Calculated properties

Within r2SCAN, Cr4Ga8Li (I4/mmm) is found to have a net spin moment of 0.00 μB per atom. Within PBE, the HS–Si(O)–S–Si–H surface dimer is found to have a strain and steric energy of 0.96 eV per dimer and an ionisation energy I of 4.91 eV. potassium strontium vanadate (KSrVO4) (Pnma) was studied in r2SCAN, where its average volume per atom equals 15.4 Å³/atom. As measured, it has a volume of 15.30 Å³/atom (diffraction). Within r2SCAN, CuNdO2 (R-3m) is found to have a density of 5.78 g/cm3 and an E_compound − E_competing phases of 38 meV per atom.